Task: estimate the HSE06@PBE result for Ba2PbZrO6 (No. 123).
Answer: computed band gap 3.1 eV

Task: estimate the revPBE+D3(BJ) result for AgCu2Al3O6 (No. 12) (biaxially strained by -1.5% in the (001) plane).
Answer: computed band gap 1.7 eV

Q: What does PBEsol give for Cs2PbO3 (No. 63)?
A: The computed band gap is 1.6 eV.

Task: estimate the HSE06@PBE result for Ta2O5 (No. 25).
Answer: computed band gap 3.9 eV
In the lab, Ta2O5 (phase not stated) shows a band gap of 4.1 eV (approximate value).

Q: What does rSCAN give for Cu2HgCl4 (No. 121)?
A: The computed band gap is 0.2 eV.

Q: What does r²SCAN+D3(BJ) give for Sn5ZnO6 (No. 99)?
A: The computed band gap is 0.6 eV.

Q: What does HSE06 give for Mn2Te3 (No. 148)?
A: The computed band gap is 0.0 eV.

Task: estimate the LDA result for NbMoN2 (P-3m1) (+3% uniaxial strain along [0001]).
Answer: computed band gap 0.0 eV

Q: What does PBE give for Sn3PO4F3 (No. 146) (biaxially strained by +0.5% in the (0001) plane)?
A: The computed band gap is 3.9 eV.
Experiment gives Sn3PO4F3 (R3) an optical gap of 4.31 eV (at room temperature, by diffuse reflectance, on a powder).

Task: estimate the TASK result for Ge2SeTe (R-3m) (remark: doubtful: the gap is so narrow that the bands may be crossed or inverted).
Answer: computed band gap 0.1 eV

Task: estimate the PBE result for YTaP2Cl2 (R-3m).
Answer: computed band gap 0.0 eV

Task: estimate the GW (G0W0 from PBE) result for ScBN2 (No. 160) (with the lattice vectors of GaBN2).
Answer: computed band gap 3.6 eV